We ran PBE on HfZr2N3 (P2/m, #10) (-0.75% biaxial strain in the (001) plane) and found that its unit-cell parameter a is 5.572 Å, its lattice parameter b is 3.209 Å, its unit cell dimension c is 7.990 Å, its density is 9.367 g/cm3, its mean distance to the closest neighbouring atom is 2.268 Å and its minimum first-shell coordination distance d_min of N is 2.248 Å. As measured, BaTiO3 (Amm2) has a = 3.99, b = 5.669, c = 5.682 Å (diffraction, on the paper's own axes). As measured, unstrained BaTiO3 (P4mm) has a density of 6 g/cm³ (300 K). When BaTiO3 (Amm2) (-0.8% biaxial strain in the (001) plane) is calculated with PBEsol, the unit-cell parameter a is 3.929 Å, the lattice parameter b is 5.638 Å, the unit cell dimension c is 5.731 Å, the density is 6.099 g/cm3, the mean distance to the closest neighbouring atom is 2.070 Å and the minimum first-shell coordination distance d_min of Ti is 1.867 Å. When Cd2ZnCl6 (C2/m, #12) is calculated with PBE+D3(BJ), the unit-cell parameter a is 11.90 Å, the lattice parameter b is 3.751 Å, the unit cell dimension c is 10.44 Å, the density is 3.890 g/cm3, the mean distance to the closest neighbouring atom is 2.552 Å and the conventional unit-cell parameter β is 112.9 deg. We ran PBE+U on Cs2FeF4 (I4/mmm) and found that its unit-cell parameter a is 4.417 Å and its unit cell dimension c is 14.64 Å. We ran PBEsol on YSc2In3N6 (C2/m, #12) (+0.5% biaxial strain in the (010) plane) and found that its unit-cell parameter a is 14.40 Å, its lattice parameter b is 3.286 Å, its unit cell dimension c is 6.491 Å, its density is 6.762 g/cm3, its mean distance to the closest neighbouring atom is 2.271 Å and its minimum first-shell coordination distance d_min of Y is 2.326 Å. We ran r²SCAN on Pb3ZrTi2O9 (Cmmm, #65) (at 2 GPa) and found that its unit-cell parameter a is 5.655 Å, its lattice parameter b is 16.94 Å, its unit cell dimension c is 4.018 Å, its density is 8.217 g/cm3, its mean distance to the closest neighbouring atom is 2.086 Å and its minimum first-shell coordination distance d_min of O is 1.898 Å. When SnSi4CGe4 (R3m, #160) (at 1 GPa) is calculated with PBEsol, the unit-cell parameter a is 3.816 Å, the unit cell dimension c is 47.63 Å, the density is 4.425 g/cm3, the mean distance to the closest neighbouring atom is 2.310 Å, the minimum first-shell coordination distance d_min of Si is 2.250 Å and the longest Si bond length in the first coordination shell is 2.387 Å. We ran PBEsol on Li2Fe2PAs (P4mm, #99) (+3% biaxial strain in the (110) plane) and found that its unit-cell parameter a is 3.743 Å, its unit cell dimension c is 6.165 Å, its density is 4.452 g/cm3, its mean distance to the closest neighbouring atom is 2.398 Å, its minimum first-shell coordination distance d_min of Li is 2.706 Å and its longest Li bond length in the first coordination shell is 2.856 Å. We ran PBEsol on CoAl3 (Pm-3m, #221) (-3% uniaxial strain along [111]) and found that its unit-cell parameter a is 3.744 Å, its density is 4.430 g/cm3, its mean distance to the closest neighbouring atom is 2.614 Å, its minimum first-shell coordination distance d_min of Co is 2.614 Å and its longest Co bond length in the first coordination shell is 2.681 Å. Experimentally, Rb2Cr2O7 (C2/c) has a = 13.33, b = 7.55, c = 7.73 Å (X-ray diffraction, on the paper's own axes). Experimentally, unstrained Rb2Cr2O7 (phase not stated) has a density of 3.1 g/cm³. We ran LDA on Rb2Cr2O7 (C2/c) (+3% uniaxial strain along [010]) and found that its unit-cell parameter a is 12.88 Å, its lattice parameter b is 7.537 Å, its unit cell dimension c is 7.425 Å, its density is 3.565 g/cm3, its mean distance to the closest neighbouring atom is 1.834 Å and its minimum first-shell coordination distance d_min of Rb is 2.770 Å. Measurements on Sr2InTaO6 (I4/m) find a = 5.778, c = 8.193 Å (diffraction). We ran r²SCAN on Sr2InTaO6 (I4/m) and found that its unit-cell parameter a is 5.716 Å, its unit cell dimension c is 8.264 Å, its density is 6.973 g/cm3 and its mean distance to the closest neighbouring atom is 2.126 Å. When HfTi2VO8 (Pmmm) (-1% uniaxial strain along [001]) is calculated with PBE, the unit-cell parameter a is 3.050 Å, the lattice parameter b is 6.578 Å, the unit cell dimension c is 6.568 Å, the density is 5.711 g/cm3, the mean distance to the closest neighbouring atom is 1.968 Å and the minimum first-shell coordination distance d_min of O is 1.918 Å. When Mn6SnBi (P-6m2, #187) (-3% biaxial strain in the (11-20) plane) is calculated with PBE, the unit-cell parameter a is 5.452 Å, the unit cell dimension c is 4.203 Å, the density is 9.810 g/cm3, the mean distance to the closest neighbouring atom is 2.503 Å, the minimum first-shell coordination distance d_min of Sn is 2.728 Å and the longest Sn bond length in the first coordination shell is 2.850 Å. We ran r²SCAN on Nb3WO8 (P2/m, #10) (-2% biaxial strain in the (001) plane) and found that its unit-cell parameter a is 4.860 Å, its lattice parameter b is 2.773 Å, its unit cell dimension c is 10.14 Å, its density is 7.175 g/cm3, its mean distance to the closest neighbouring atom is 1.990 Å and its minimum first-shell coordination distance d_min of Nb is 1.995 Å. When TaMoS4 (Pm, #6) (+1.2% biaxial strain in the (001) plane) is calculated with PBE+D3(BJ), the unit-cell parameter a is 5.681 Å, the lattice parameter b is 3.273 Å, the unit cell dimension c is 6.146 Å, the density is 6.192 g/cm3, the mean distance to the closest neighbouring atom is 2.429 Å and the minimum first-shell coordination distance d_min of Mo is 2.423 Å. We ran r²SCAN on NbTi3Si2Ge2 (Pmm2) (+1.6% biaxial strain in the (001) plane) and found that its unit-cell parameter a is 2.985 Å, its lattice parameter b is 8.566 Å, its unit cell dimension c is 5.017 Å, its density is 5.669 g/cm3, its mean distance to the closest neighbouring atom is 2.717 Å and its minimum first-shell coordination distance d_min of Si is 2.701 Å.